{"compound": "Y2NiO4", "space_group": "I4/mmm", "method": "MACE-MPA-0 (machine-learned potential)", "bulk modulus B0 [GPa]": 137}
{"compound": "SnSSe", "system": "sheet, in-plane εxx = εyy = +1.6%", "method": "GGA-PBE", "remark": "without LO-TO splitting", "highest Γ-point phonon frequency [cm⁻¹]": 301}
{"compound": "BaSrTi2O6", "space_group": "R3m", "system": "-2.4% biaxial strain in the (0001) plane, other dimensions held", "method": "GGA-PBE", "energy difference ΔE with respect to the unstrained lattice [meV per atom]": 16.80, "mean biaxial stress (tension positive) [GPa]": -8.909}
{"compound": "TiTaCo3Al3", "space_group": "Pmm2", "method": "GGA-PBEsol", "density of states N(E) averaged over approximately EF ± 0.2 eV [states/eV per atom]": 0.929}
{"compound": "SrBaZr2O6", "space_group": "P4/mmm", "method": "GGA-PBE", "calculated band gap Eg [eV]": 3.25}
{"compound": "RhIrO4", "space_group": "Pmn21", "method": "GGA-PBEsol", "density of states N(E) averaged over approximately EF ± 0.4 eV [states/eV per atom]": 0.509}
{"compound": "V2Pt2SSe7", "space_group": "P3m1", "method": "optB86b-vdW", "calculated band gap Eg [eV]": 0.00}
{"compound": "CsCl-type VRu", "system": "ε_biax = -1% in the (001) plane", "method": "LDA", "remark": "doubtful", "lowest zone-center optical phonon frequency (negative if imaginary) [cm⁻¹]": 80.88}
{"compound": "CoSi", "space_group": "Pmmn", "method": "GGA-PBEsol", "net spin moment [Bohr magnetons per atom]": 0.20}
{"compound": "MgCd2HgTe4", "space_group": "Cm", "system": "uniaxially strained by +1.2% along [001]", "method": "HSE06+D3(BJ)", "calculated band gap Eg [eV]": 1.49}
{"compound": "Be2ZnCd3SSe5", "space_group": "P3m1", "method": "GGA-PBE", "C13 [GPa]": 35.37, "C33 [GPa]": 122.6, "C44 [GPa]": 17.69, "isotropic Poisson ratio (VRH)": 0.327, "longitudinal sound speed in the polycrystalline material [km s⁻¹]": 4.045, "polycrystalline transverse sound velocity [km s⁻¹]": 2.053}
{"compound": "ZrMoSiN", "space_group": "R3m", "method": "r²SCAN", "density of states N(E) averaged over approximately EF ± 0.2 eV [states/eV per atom]": 0.689, "mean Fermi velocity ⟨vF⟩ [10⁵ m/s]": 3.150}
{"compound": "Y3ScHg4", "space_group": "Im-3m", "method": "r2SCAN+SOC", "calculated band gap Eg [eV]": 0.00}
{"compound": "BaTeO4", "space_group": "F-43m", "method": "LDA", "calculated band gap Eg [eV]": 1.99}
{"compound": "Li2NbBiO6", "space_group": "R3", "system": "R3 order with 50% unlike pairs", "method": "GGA-PBE", "volume [Å3/atom]": 12.4}
{"compound": "MoSSe", "space_group": "P63mc", "system": "ε_biax = +2.25% in the (0001) plane", "method": "PBE+D3(BJ)", "relative change in the (0001) interplanar spacing [%]": -0.810}
{"compound": "B1 SrSe", "method": "GW (G0W0@PBE)", "calculated smallest valence-to-conduction band gap at the same k-point [eV]": 4.204, "expt.": "smallest direct gap 4.47 eV (NaCl structure, 2 K, at X)"}
{"compound": "Na2H2OTe", "space_group": "Pm", "method": "r²SCAN", "CBM effective mass [m_0]": 0.31}
{"compound": "LaIrSi3", "space_group": "I4mm", "system": "-0.75% biaxial strain in the (110) plane", "method": "MACE-MPA-0 (machine-learned potential)", "volume [Å3/atom]": 18.2, "expt.": "unstrained LaIrSi3 (I4mm): volume 17.99 Å³/atom (diffraction)"}
{"compound": "SnCdSe2", "system": "sheet", "method": "GGA-PBEsol", "remark": "doubtful", "ionisation energy [eV]": 5.46}
{"compound": "ErPt2Si2", "space_group": "I4/mmm", "method": "GGA-PBEsol", "formation energy [eV per atom]": -1.05}
{"compound": "Cu2InAlO4", "space_group": "P-3m1", "method": "GGA-PBE", "modulus of rigidity (Hill average) [GPa]": 46.38, "Young's modulus (Voigt–Reuss–Hill average) [GPa]": 125.1, "C11 [GPa]": 183.7, "C12 [GPa]": 80.79, "C13 [GPa]": 96.56}
{"compound": "Sn2GeSi", "space_group": "Pmm2", "method": "SCAN", "remark": "doubtful", "density of states N(E) averaged over approximately EF ± 0.2 eV [states/eV per atom]": 0.043}
{"compound": "C", "space_group": "Fd-3m", "method": "GGA-PBE", "modulus of rigidity (Hill average) [GPa]": 517.0, "Young's modulus (Voigt–Reuss–Hill average) [GPa]": 1110, "C11 [GPa]": 1050, "C12 [GPa]": 126.2, "C44 [GPa]": 557.2, "expt.": "shear modulus 535 GPa (diamond), Young's modulus 1200 GPa (diamond, approximate value), C11 1076.4 GPa (cubic, 298 K), C12 125 GPa (diamond, 300 K), C44 577.6 GPa (diamond, single crystal, 13C enriched (13C fraction 0.992), Brillouin scattering)"}
{"compound": "Co6ZnGeC2", "space_group": "P4/mmm", "system": "biaxially strained by +1.6% in the (001) plane, cell otherwise fixed", "method": "r²SCAN", "density of states N(E) averaged over approximately EF ± 0.2 eV [states/eV per atom]": 0.635, "energy difference ΔE with respect to the unstrained lattice [meV per atom]": 9.006, "mean biaxial stress (tension positive) [GPa]": 8.623}
{"compound": "rock-salt InAs", "space_group": "Fm-3m", "method": "r²SCAN", "density of states N(E) averaged over approximately EF ± 0.2 eV [states/eV per atom]": 0.535, "mean Fermi velocity ⟨vF⟩ [10⁵ m/s]": 8.003}
{"compound": "Ti2TaRu3", "space_group": "P4/mmm", "method": "GGA-PBEsol", "volume [Å3/atom]": 14.6}
{"compound": "HfZrW2Mo2", "space_group": "Imm2", "system": "at 3 GPa", "method": "GGA-PBEsol", "volume [Å3/atom]": 17.6}
{"compound": "Ga3InAs4", "space_group": "Cm", "method": "r2SCAN+D3(BJ)", "remark": "doubtful: it includes the strain energy of another functional's geometry", "formation energy [eV per atom]": -0.38}
{"compound": "SiO2", "space_group": "I4/mmm", "system": "biaxially strained by +1.5% in the (001) plane, cell otherwise fixed", "method": "GGA-PBEsol", "calculated smallest valence-to-conduction band gap at the same k-point [eV]": 5.405, "expt.": "unstrained SiO2 (P42/mnm): optical gap 8.75 eV (single crystal, 290 K, optical absorption threshold)"}
{"compound": "W2Mo2S5Se3", "space_group": "Pm", "system": "uniaxially strained by -2.4% along [100]", "method": "PBE+D3(BJ)", "longest Mo–neighbour distance in the first coordination sphere [Å]": 2.528, "mean strain normal to the load axis [%]": 0.442}
{"compound": "VSnS4", "space_group": "P2/m", "method": "r²SCAN", "remark": "not the ground state", "net spin moment [Bohr magnetons per atom]": 0.00}